Simulation summary

Calculations on LuCuSe2 [P-421m] with r2SCAN+D4 yield a volume of 22 Å³ per atom. Calculations on L10 NiPd with PBE yield a formation energy of 0.0 eV per atom. Calculations on Cl6LiMoRb2 [Fm-3m] with r2SCAN+U+rVV10 yield a net magnetic moment of 0.0 μB per atom. Calculations on CuNi2O4 [Fd-3m] (double counting: fixed, kelvin: 600) with PBEsol+DMFT at 600 K with a fixed double counting, paramagnetic yield a paramagnet's gap by DMFT of 0.0 eV, a mass enhancement by DMFT of 2.3, an electronic heat capacity coefficient γ by DMFT, per formula unit of 28.5 mJ/(mol K²), a paramagnet's largest lasting local moment along one axis by DMFT of 0.7 μB and a largest instantaneous local moment along one axis by DMFT of 1.41 μB. Calculations on rubidium lead fluoride [R3c] with r²SCAN yield a computed least direct gap of 4.90 eV. With HSE06, we obtain for Lu2ZnO4 [Fd-3m] a computed least direct gap of 4.18 eV. Calculations on Eu3GeS4Br2 [R3] with r2SCAN+U, with Eu²⁺ and U = 5 eV yield a position of the lowest empty 4f level by r2SCAN+U of 10.6 eV and a position of the highest filled 4f level by r2SCAN+U of 0.3 eV. Calculations on Zn2Ru(CN)6 [P-31m] with HSE06 yield a band gap by HSE06 of 4.02 eV. Calculations on S6SnTe2 [P-31m] with PBE yield a net magnetic moment of 0.0 μB per atom. With HSE06, we obtain for In2Po2Te [R3m] a computed least direct gap of 0.41 eV. Calculations on the (101) face of Cu2MgSi2 [I4/mmm] with r²SCAN yield a work function of 3.6 eV. Calculations on NNaSn [P6_3mc] with r2SCAN+rVV10 yield a density of 4.96 g/cm³, an energy above competing phases of 18 meV/atom and a cohesive energy of 3.34 eV/atom. With r²SCAN, we obtain for cesium metatitanate [Cmcm] a computed band gap of 4.0 eV. In experiments on PbSiO3 (P2/c), the volume is 14.79 Å³/atom (diffraction). Calculations on lead metasilicate [R-3] with r2SCAN+rVV10 yield a volume of 14 Å³ per atom. With PBE, we obtain for F6FeRh [R-3] a computed band gap of 0.7 eV. With r2SCAN+rVV10, we obtain for CsF2O2Ta [P-62m] a volume of 18 Å³ per atom.